DFT results

MgCd3Se4 in P-43m
functional: the study of doping limits (r2SCAN+rVV10, against HSE06's band edges)
depth of the n-type pinning level below the bottom of the conduction band: -0.63 eV
p-type pinning level E$_{pin}$ − E$_{VBM}$: 0.08 eV

orthorhombic InS in Pnnm
functional: HSEsol
volume: 23.5 Å^3/atom
experiment: volume 23.29 Å³/atom (diffraction)